Simulation summary

Calculations on potassium lanthanum sulfide (R-3m) with DFT (PBEsol) yield a bulk modulus B of 40 GPa.
In the lab, unstrained MoB (I41/amd) shows a volume of 10.23 Å³/atom (diffraction). With DFT (r2SCAN), we obtain for MoB (I41/amd) (+1% uniaxial strain along [001]) an average volume per atom of 10.3 Å3/atom.